Crystal  Space group  Case  Theory  Remark  Result  experiment
MgZn2O3  P3m1  +2.4% biaxial strain in the (0001) plane, other dimensions held  rigid-ion Morse (force field)  -  E_strain 12.98 meV per atom; average in-plane stress (tensile positive) 6.937 GPa  -
CdSnSi2O7  C2  -  MACE-MPA-0 (machine-learned potential)  -  volume 12.4 Å^3/atom  -
MgAl2  I4/mmm  at 4 GPa  PBEsol  -  lowest ω_opt(Γ) (< 0 if imaginary) 166.3 cm-1  -
Co2NiSi6  P-3m1  -  LDA  -  average DOS within approximately ±0.2 eV of the Fermi level 0.237 states/eV per atom  -
ordered Ga0.625Al0.375N  Cm  +1.2% isotropic strain within the (001) plane  PBE  -  lattice parameter a 11.15 Å; unit-cell parameter b 6.444 Å; lattice parameter c 5.140 Å; density 4.870 g/cc; ⟨dNN⟩ 1.934 Å; d_min(N–first shell) 1.907 Å  -
Sr2TiSnO6  P4/mbm  -  SevenNet-l3i5 (machine-learned potential)  -  heat of formation -2.68 eV per atom  -
Al2NP  R3m  +1.5% isotropic strain within the (0001) plane  CHGNet 0.3.0 (machine-learned potential)  doubtful: it relaxed to a cell whose proportions differ from the given one's by over 8%  volume 15.4 Å^3/atom  -
Cs3Mn2F7  I4/mmm  -  r²SCAN  -  largest local spin magnetic moment μ_spin 4.610 μ_B  -
TiPdSi2  Pmn21  +3% uniaxial strain along [100]  LDA  -  average DOS within approximately ±0.2 eV of the Fermi level 0.460 states/eV per atom  -
ordered In0.6Al0.4P0.6As0.4  Cm  +1.5% biaxial strain in (001), no Poisson relaxation  PBEsol  -  hole conductivity effective mass (directional harmonic mean) 0.159 m0; E_strain 5.200 meV per atom; average in-plane stress (tensile positive) 2.250 GPa  -
ZnSO4  F-43m  at 6 GPa  GW (G₀W₀@PBE)  -  calculated smallest direct gap 8.362 eV  -
rutile-type SiO2  -  -  PBEsol  -  CBM effective mass 0.43 m0  SiO2 (amorphous): electron mass = 0.5 m_e (film, tunnelling effective mass, thermally grown thin oxide, Fowler-Nordheim tunnelling)
rock salt NaF  -  -  MACE-MPA-0 (machine-learned potential)  -  volume 13.3 Å^3/atom  volume = 12.44 Å³/atom (303 K, diffraction)
PdCo2Ni  P21/m  -  rSCAN  -  net magnetization 1.18 Bohr magnetons per atom  -
Ce2CoAgIn  Pmc21  -1% isotropic strain within the (100) plane  PBE  -  volume 22.6 Å^3/atom  -
AgH4GaO4  P2/m  at 2 GPa  PBE+D3(BJ)  -  longest O bond length in the first coordination shell 0.979 Å; volume change -4.838 %  -